DFT results

Q: What does HSE06 give for MnPd5 (P-62m) (remark: not the ground state)?
A: The aggregate shear-wave velocity V_S is 2.128 km s⁻¹ and the θ_D from elastic constants is 288.3 K.

Task: estimate the r²SCANh result for CdMgS2 (Pmn21) (+2.4% axial strain in the [001] direction).
Answer: calculated band gap E_g 3.00 eV

Task: estimate the GFN1-xTB (tight binding) result for InGa4BAs6 (P3m1).
Answer: modulus of rigidity (Hill average) 27.11 GPa, isotropic Young's modulus in the Voigt–Reuss–Hill (VRH) scheme 71.78 GPa, elastic modulus C11 103.9 GPa, elastic modulus C12 49.94 GPa, elastic modulus C13 42.15 GPa and elastic modulus C33 138.4 GPa

Task: estimate the PET-MAD-S 1.6 (machine-learned potential) result for CdY3N (Pm-3m).
Answer: volume 22.2 Å³ per atom

Q: What does PBEsol give for ZnAt2 (I-42d)?
A: The heat of formation is -0.56 eV atom⁻¹.

Q: What does PBEsol give for CsKH2 (R3m)?
A: The static relative permittivity is 8.2.

Q: What does PBEsol give for RuCo8 (I4/mmm)?
A: The volume is 10.8 Å³ per atom.

Q: What does r²SCAN give for LaYO4 (P1) (+4.5% (010) biaxial strain, out-of-plane dimension fixed) (remark: without LO-TO splitting)?
A: The highest optical phonon frequency at Γ is 828 cm⁻¹.

Q: What does r²SCAN give for SrAgLiGe2 (I-4m2) (in the unit cell of SrAgCuGe2)?
A: The average nearest-neighbor distance is 2.661 Å and the mean Li-site bond distance (CN = 4) is 2.611 Å.

Q: What does HSE06 give for Y2ZnTiO6 (R-3)?
A: The compression modulus is 130 GPa.

Task: estimate the r²SCAN result for Ti2CoAl3 (P4/mmm) (in the unit cell of Mn2CoAl3).
Answer: min. optical phonon freq. at Γ (imag. as negative) 182.4 cm⁻¹

Task: estimate the HSE06 result for HgZn3SeTe3 (Pmm2).
Answer: min. optical phonon freq. at Γ (imag. as negative) 30.73 cm⁻¹

Q: What does vdW-DF3-opt1 give for V5Mo2 (I4/mmm) (at 2.5 GPa)?
A: The near-Fermi-level density of states (DOS, window half-width ≈ 0.2 eV) is 1.157 states/eV per atom.

Q: What does r²SCAN give for Cs3AuF6 (P-1) (at 4 GPa)?
A: The min. optical phonon freq. at Γ (imag. as negative) is 39.17 cm⁻¹.

Task: estimate the optB88-vdW result for Zr3PdAu5Al3 (Imm2).
Answer: near-Fermi-level density of states (DOS, window half-width ≈ 0.4 eV) 0.344 states/eV per atom

Q: What does PBEsol give for CaCdNH (P63mc)?
A: The elastic modulus C13 is 36.97 GPa, the elastic modulus C33 is 83.51 GPa, the elastic modulus C44 is 34.98 GPa, the Voigt-Reuss-Hill Poisson ratio ν_VRH is 0.237, the speed of sound (longitudinal, polycrystalline) is 5.050 km s⁻¹ and the aggregate shear-wave velocity V_S is 2.965 km s⁻¹.

Task: estimate the PBEsol result for ZrSn5N8 (R-3m) (remark: doubtful: two programs disagree under PBEsol).
Answer: heat of formation -0.16 eV atom⁻¹

Q: What does MS-B86bl give for ZrMoSe3Te (P3m1) (at 4 GPa)?
A: The near-Fermi-level density of states (DOS, window half-width ≈ 0.2 eV) is 0.442 states/eV per atom.

Q: What does r²SCAN give for TiZr2 (I4/mmm)?
A: The heat of formation is 0.08 eV atom⁻¹.

Task: estimate the PBEsol result for SnGeSi8 (Cm).
Answer: speed of sound (longitudinal, polycrystalline) 6.973 km s⁻¹, aggregate shear-wave velocity V_S 4.120 km s⁻¹ and θ_D from elastic constants 488.9 K

Q: What does LDA give for ZrNiGe (P4/nmm)?
A: The near-Fermi-level density of states (DOS, window half-width ≈ 0.2 eV) is 0.528 states/eV per atom.

Q: What does WC give for α-BeO ((10-10) biaxial strain, ε = -1%)?
A: The volume is 6.8 Å³ per atom.
Experiment gives unstrained BeO (P63mc) a volume of 6.90 Å³/atom (diffraction).

Q: What does r²SCAN+rVV10 give for W2SSe3 (P3m1)?
A: The mass density is 8.816 g/cm3, the average nearest-neighbor distance is 2.491 Å and the mean interatomic distance between selenium and its 3 nearest neighbouring atoms is 2.526 Å.

Q: What does EAM (force field) give for Ti2NiPd2 (Cm)?
A: The modulus of rigidity (Hill average) is 32.36 GPa, the isotropic Young's modulus in the Voigt–Reuss–Hill (VRH) scheme is 89.58 GPa, the largest normal-mode wavenumber at the simulation cell's Brillouin-zone center is 285.2 cm⁻¹, the Voigt-Reuss-Hill Poisson ratio ν_VRH is 0.384, the speed of sound (longitudinal, polycrystalline) is 4.666 km s⁻¹ and the aggregate shear-wave velocity V_S is 2.025 km s⁻¹.